Calculated properties

rhombohedral LiGeSi (No. 160), (11-20) surface plane, 5.8 Å thick film | RPBE+D3 | work function 3.88 eV
Au, (311) film, about 12 Å thick, with Co for the outermost Au | GGA-PBE | work function 5.08 eV
MnFePtNi (R3m), (11-20) surface, 4.0 Å film | GGA-PBEsol (remark: not the ground state) | work function 4.59 eV
potassium hexafluororhodate(IV), (10-10) surface slab, ca. 10 Å thick, outermost potassium exchanged for sodium | AM05 | work function 5.96 eV
GeSb2Se2Te2 (R3m), sheet, 2 layers | WC (remark: doubtful) | work function 5.90 eV
trigonal Nb2WCN2 (No. 156), (11-20) surface plane, 7.4 Å thick film | GGA-PBE | work function 4.20 eV
Heusler LiAg2Sn, (1 1 0) surface plane, 4.6 Å thick film | GGA-PBEsol | work function 3.98 eV
VPBr (P63mc), sheet, 1 layer | PBE+D3(BJ) (remark: doubtful) | work function 4.13 eV
trigonal Ta3NbS8 (No. 164), isolated sheet, 1L | optB88-vdW | work function 5.47 eV
rock-salt tantalum carbide, (1 1 0) surface plane, 9.4 Å thick film | GGA-PBE | work function 3.99 eV; vs expt.: TaC (Fm-3m): work function = 3.8 eV
fluorite-type CoSi2 (Fm-3m), (110) surface, 7.6 Å film | GGA-PBEsol | work function 5.02 eV; vs expt.: CoSi2 (Fm-3m): work function = 4.62 eV (polycrystal)
tetragonal CuSnO2 (No. 99), isolated sheet, 1L | PBE+D3(BJ) | work function 5.03 eV
rhombohedral Li6AgZn (No. 166), (10-10) surface plane, 6.5 Å thick film | GGA-PBEsol | work function 2.90 eV
CdNiO2, isolated sheet | GGA-PBE | work function 4.58 eV
rhombohedral germanium selenide (No. 160), isolated sheet, 5-layer slab | rSCAN (remark: doubtful) | work function 5.29 eV; vs expt.: GeSe (Pnma): work function = 5.27 eV (photoemission)
monoclinic YGaAl2N4 (No. 12), (0 1 0) surface plane, 4.6 Å thick film | HSE | work function 4.45 eV
FeCoNi (Imm2), (100) surface, 6.2 Å film | RPBE | work function 3.79 eV
Ni3Sn4 (C2/m), (001) surface, 15.0 Å film | r²SCAN | work function 4.38 eV
Nb2CN (Imm2), (100) surface, 6.0 Å film | GGA-PBEsol | work function 4.01 eV
W6C5 (C2/m), (110) surface, 8.7 Å film | GGA-PBE | work function 4.41 eV
MnZn (Pm-3m), (110) surface, 4.2 Å film | GGA-PBE | work function 4.40 eV
hexagonal tantalum disilicide, (0001) surface plane, 13.1 Å thick film | vdW-DF-cx | work function 4.34 eV; vs expt.: TaSi2 (P6222): work function = 4.71 eV (298 K)
trigonal MnFeNi (No. 156), (11-20) surface plane, 4.9 Å thick film | GGA-PBEsol (remark: doubtful) | work function 4.57 eV
scandium monosulfide, (110) surface slab, ≈9-Å-thick layer | DFT-LDA | work function 3.29 eV
orthorhombic TaNbAsP (No. 44), (0 1 0) surface plane, 5.1 Å thick film | GGA-PBEsol (remark: doubtful: the cell's symmetry or starting geometry may have kept it from a lower structure) | work function 4.54 eV
CoPtSi2 (Pmn21), (100) surface, 8.6 Å film | PW91 | work function 4.68 eV
Bi2Te3-type indium(III) telluride, isolated sheet, 3-layer slab | revPBE+D3(BJ) | work function 5.12 eV
α-tungsten disilicide, (1 0 1) surface plane, 14.8 Å thick film | DFT-LDA | work function 5.23 eV; vs expt.: WSi2 (I4/mmm): work function = 4.7 eV (300 K)
monoclinic ZrTiN2 (No. 12), (0 1 0) surface plane, 9.3 Å thick film | GGA-PBEsol | work function 2.77 eV
orthorhombic TaMo (No. 65), (0 1 0) surface plane, 11.6 Å thick film | GGA-PBE | work function 4.63 eV
ScBC (P63/mmc), (11-20) surface, 8.7 Å film | DFT-LDA | work function 3.71 eV
MgAg3, (111) surface slab, ≈7-Å-thick layer | DFT-LDA (remark: doubtful) | work function 4.49 eV